Computed values

Task: estimate the DFT (PBEsol) result for ordered Sn0.375Ge0.375Si0.25 in P3m1 ((11-20) in-plane biaxial strain of +1%).
Answer: (11-20) out-of-plane strain -0.607 %

Task: estimate the PBE0@PBE result for a sheet of InGaSe2 (on the lattice of InGaS2) (remark: doubtful).
Answer: electron affinity (EA) 2.97 eV

Task: estimate the vdW-DF-cx result for CdHgPBr in Pmm2 (at 2 GPa).
Answer: average volume per atom 27.9 Å3/atom

Q: What does PET-OMAD-S (machine-learned potential) give for Nb2SiC in P4/mmm?
A: The elastic tensor component C44 is 51.91 GPa, the Voigt-Reuss-Hill Poisson ratio ν_VRH is 0.311, the longitudinal wave speed cL in a polycrystal is 6.936 km s⁻¹, the polycrystalline transverse sound velocity is 3.635 km s⁻¹ and the Debye temperature derived from elastic moduli is 504.1 K.

Task: estimate the WC result for MnFe2Pt3 in P4/mmm.
Answer: electronic density of states near the Fermi level (within about 0.2 eV) 0.717 states/eV per atom, DOS spin polarization near EF -32.90 % and largest local spin magnetic moment μ_spin 3.534 μ_B

Q: What does HSE06@PBE give for Li4AlGa3O8 in P1 (+2.4% biaxial strain in the (001) plane)?
A: The calculated energy gap is 5.33 eV.

Task: estimate the r2SCAN meta-GGA result for Ga3Al3As5Sb in P3m1 (remark: without LO-TO splitting).
Answer: highest-frequency Γ mode without LO–TO splitting 380 1/cm

Q: What does DFT (PBEsol) give for HfTi2N3 in P-3m1?
A: The electronic density of states near the Fermi level (within about 0.4 eV) is 0.374 states/eV per atom.

Task: estimate the vdW-DF result for a 2D form of MoVS4 (uniaxial strain εyy = +1%, y in-plane and ⊥ shortest lattice vector).
Answer: electronic density of states near the Fermi level (within about 0.2 eV) 0.565 states/eV per atom, strain energy Es 0.949 meV atom⁻¹ and 2D uniaxial stress σ (positive in tension) 0.944 N/m

Q: What does revPBE give for InBP2 in P-4m2 (remark: without LO-TO splitting)?
A: The highest-frequency Γ mode without LO–TO splitting is 627 1/cm.

Task: estimate the GFN1-xTB (tight binding) result for ordered Ge0.75Si0.25 in P-4m2 (uniaxial [100] strain of -1.5%).
Answer: strain energy Es 1.710 meV atom⁻¹ and uniaxial normal stress (compression negative) -1.538 GPa

Q: What does DFT (PBEsol) give for ordered Mg0.25Cd0.5Zn0.25O in Pm ((001) in-plane biaxial strain of +3.6%)?
A: The lattice parameter along the a axis is 5.460 Å, the unit-cell parameter b is 3.528 Å, the lattice constant c is 5.877 Å, the crystallographic density Dx is 5.552 g/cm^3, the average distance from each atom to its closest neighbor is 2.029 Å and the shortest O–neighbor distance in the first coordination shell is 1.960 Å.

Q: What does DFT (PBEsol) give for VGeSi in Fdd2 (at the lattice parameters of MoGeSi)?
A: The electronic density of states near the Fermi level (within about 0.2 eV) is 0.638 states/eV per atom.

Task: estimate the DFT (PBE) result for manganese in Fmmm (at 10 GPa).
Answer: electronic density of states near the Fermi level (within about 0.4 eV) 1.670 states/eV per atom and largest local spin magnetic moment μ_spin 1.207 μ_B
In experiments on Mn (I-43m) at ambient pressure, the ordered moment is 0.2 μB (for Mn).

Q: What does DFT (PBE) give for CaNi3Ge7 in R-3c?
A: The enthalpy of formation is -0.24 eV/atom.

Q: What does DFT-LDA give for CdInAlO4 in Imma (+3% biaxial strain in the (001) plane)?
A: The hole conductivity effective mass (directional harmonic mean) is 1.320 m_e.

Q: What does PW91 give for thortveitite-type cadmium pyrovanadate (remark: doubtful: it includes the strain energy of another functional's geometry)?
A: The enthalpy of formation is -2.03 eV/atom.

Q: What does LDA+SOC give for a 2D form of TiSSe (+2.4% in-plane uniaxial strain perpendicular to the shortest lattice vector, other dimensions fixed) (remark: doubtful)?
A: The electronic density of states near the Fermi level (within about 0.2 eV) is 0.199 states/eV per atom.

Q: What does MACE-MPA-0 (machine-learned potential) give for ordered Mg0.5Hg0.5S in P-4m2?
A: The isotropic shear modulus μ (Hill approximation) is 17.23 GPa, the VRH Young's modulus is 46.52 GPa, the elastic tensor component C11 is 83.12 GPa, the elastic tensor component C12 is 26.49 GPa, the elastic tensor component C13 is 45.08 GPa and the elastic tensor component C33 is 64.52 GPa.

Q: What does MACE-MPA-0 (machine-learned potential) give for NiMn2Zn in P4/mmm (remark: without LO-TO splitting)?
A: The highest-frequency Γ mode without LO–TO splitting is 273 1/cm.

Task: estimate the DFT (PBE) result for Ba2NdIn in Fm-3m.
Answer: enthalpy of formation 0.09 eV/atom

Task: estimate the SevenNet-l3i5 (machine-learned potential) result for Ca2RuSnO6 in P4/mmm.
Answer: lowest zone-centre optic mode frequency (negative when imaginary) -149.4 1/cm

Task: estimate the DFT (PBE) result for TbNiGa4 in Cmcm (remark: 4f levels left out).
Answer: calculated Eg sampled on the k-grid (possibly larger than the full-zone gap, set to 0 when less than 0.1 eV) 0.00 eV

Q: What does DFT (PBEsol) give for NiCo2Se4 in Fd-3m (at the lattice parameters of NiCo2S4)?
A: The average distance from each atom to its closest neighbor is 2.145 Å and the ⟨d⟩ from the Se site to its 4 NNs is 2.202 Å.

Q: What does DFT-LDA give for In2GaP3 in P3m1 (uniaxial [0001] strain of -0.75%)?
A: The conduction-band effective mass is 0.08 m_e.

Task: estimate the DFT (PBE) result for Sr2HfRuO6 in P4/mcc.
Answer: lattice parameter along the a axis 5.683 Å, lattice constant c 8.161 Å, crystallographic density Dx 6.939 g/cm^3 and average distance from each atom to its closest neighbor 2.144 Å

Task: estimate the GLLB-SC result for ordered PbZr0.5Ti0.5O3 in P4mm.
Answer: calculated energy gap 3.33 eV

Task: estimate the DFT (PBEsol) result for Sc5C3N in P63mc.
Answer: average volume per atom 15.3 Å3/atom

Task: estimate the DFT (PBE) result for CoCu3 in Cmmm ((001) in-plane biaxial strain of +1.5%) (remark: doubtful: the average over energy may be far from the value at the Fermi level itself, and can even change the other way).
Answer: electronic density of states near the Fermi level (within about 0.2 eV) 0.683 states/eV per atom and DOS spin polarization near EF -48.86 %

Task: estimate the HSE06@PBE result for ZnGeO2 in C2/m (at 1.5 GPa).
Answer: calculated direct band gap 2.613 eV

Q: What does DFT (PBEsol) give for FeCoSi4 in R-3m (at 15 GPa)?
A: The electronic density of states near the Fermi level (within about 0.2 eV) is 0.539 states/eV per atom.

Task: estimate the DFT (PBE) result for YCo3B2 in P6/mmm.
Answer: average volume per atom 10.9 Å3/atom
Experimentally, YCo3B2 (P6/mmm) has a volume of 11.01 Å³/atom (diffraction).